Computed values

| Formula | Symmetry | Case | Theory | Remark | Result | experimental value |
|---|---|---|---|---|---|---|
| VCuKN₂ | #115 | -2% axial strain in the [110] direction | GGA-PBE | - | calculated band gap 0.0 eV | - |
| In5ScN6 | R3 | - | SevenNet-l3i5 (machine-learned potential) | without LO-TO splitting | highest Γ-point phonon frequency 550 cm⁻¹ | - |
| HfSSe | - | 2D sheet, under an in-plane biaxial strain of -0.5% | PET-MAD-S 1.6 (machine-learned potential) | without LO-TO splitting | highest Γ-point phonon frequency 306 cm⁻¹ | - |
| cubic perovskite SnPbO₃ | - | - | GW (G0W0 from PBE) | - | calculated minimum direct band gap 4.256 eV | SnPbO3 (Fd-3m): band gap = 2.8 eV (powder, UV-vis diffuse reflectance) |
| ordered Zr₀.₅Ti₀.₅PdSn | #115 | 2 GPa | GGA-PBEsol | without LO-TO splitting | highest Γ-point phonon frequency 234 cm⁻¹ | - |
| ordered In₀.₂₅Ga₀.₇₅N | #38 | - | GLLB-SC | - | harmonic mean of the directional hole effective masses 0.334 m₀ | - |
| Na2Au2PbGe | Cm | - | PET-OMAD-S (machine-learned potential) | - | V/N 22 Å³/atom | - |
| MnBaF₄ | #36 | - | PBE+U | - | largest local magnetic moment (spin contribution) 4.660 Bohr magnetons | ordered moment = 4.8 μB (for Mn, neutron diffraction) |
| ordered Mg₀.₅Zn₀.₅S₀.₅Se₀.₅ | #156 | +3% (0001) biaxial strain | GGA-PBE | - | effective mass of electrons 0.17 m₀ | - |
| Al₂TiLa₃O₉ | #65 | under biaxial strain of +1.6% in the (001) plane, other dimensions fixed | WC | - | near-Fermi-level density of states (DOS, window half-width ≈ 0.4 eV) 0.251 states/eV per atom; spin polarization ratio near the Fermi energy 45.33 %; largest local magnetic moment (spin contribution) 0.665 Bohr magnetons | - |
| MoNiBa₂Se₆ | #225 | 1.5 GPa | GGA-PBEsol | doubtful | magnetization M 0.1 μB/atom | - |
| Cu₆SbAsSe₈ | #38 | +0.75% (001) biaxial strain | r²SCAN | - | unit cell dimension a 7.990 Å; b lattice parameter 8.003 Å; unit cell dimension c 11.09 Å; theoretical density 5.667 g/cc; mean nearest-neighbour distance 2.412 Å; distance from arsenic to the closest atom in its first coordination shell 2.481 Å | - |
| Si3Ge3N8 | R3 | +3% uniaxial strain along [0001] | PBE+D3(BJ) | - | calculated band gap 2.6 eV | - |
| SnGe6C | P3m1 | +3% uniaxial strain along [0001] | r²SCAN | - | V/N 22 Å³/atom | - |
| AlGa₅N₆ | #146 | - | HSE | - | calculated band gap 3.6 eV | - |
| MoNbS₂Se₂ | #160 | - | r²SCAN+rVV10 | doubtful: it includes the strain energy of another functional's geometry | formation energy per atom -1.0 eV atom⁻¹ | - |